TiNi6Be2Ga3 [P4mm, no. 99] by r2SCAN (remark: the magnetic order is undecided) -> magnetic moment 0.17 Bohr magnetons per atom
LuNiSi3 [Cmmm] by r2SCAN -> ΔE_f -0.67 eV/atom
CuZn2Au3Si2Te8 [P-4], temperature: 600, bands: hse06, carriers: holes, doping: 19 by phonons at Γ and the response to a field (r2SCAN) -> static dielectric constant used in AMSET 17.0, effective energy of the polar optical phonons 11 meV
antifluorite Mg2Sn [Fm-3m] by r2SCANh -> cell volume per atom 25.6 A^3/atom [measured: volume 25.73 Å³/atom (diffraction)]
LaGaGeO5 [Pbam] by a photodiode's simulation (drift-diffusion, with HSE06's gap and AMSET on r2SCAN's bands) -> photodiode 3 dB bandwidth 16.84 GHz, bandwidth-efficiency product 16.84 GHz, saturation photocurrent density 2565.9 A/cm², photodiode quantum efficiency (QE) at 193 nm 100 %
Cs2TiO3 (cesium metatitanate) [Cmce, no. 64] by r2SCAN -> theoretical E_g 4.44 eV
ordered Mg0.8Zn0.2S [R3m, no. 160] by r2SCAN, harmonic -> r2SCAN wavenumber of the lowest Γ-point optical phonon (negative when imaginary) 49 cm⁻¹, highest q = 0 phonon frequency from the analytic part of the r2SCAN dynamical matrix 418 cm⁻¹, softest cell-doubling zone-boundary phonon in r2SCAN (imaginary frequencies given as negative) 25 cm⁻¹, wavenumber of the largest imaginary mode at the r²SCAN level (written as negative, 0 if absent) 0 cm⁻¹, maximum phonon frequency (r2SCAN) 432 cm⁻¹, avg. phonon freq. (DFT, r2SCAN) 241 cm⁻¹
Ca2Pd6B [Fm-3m] by r2SCAN -> ρ(300 K) 7.9 μΩ cm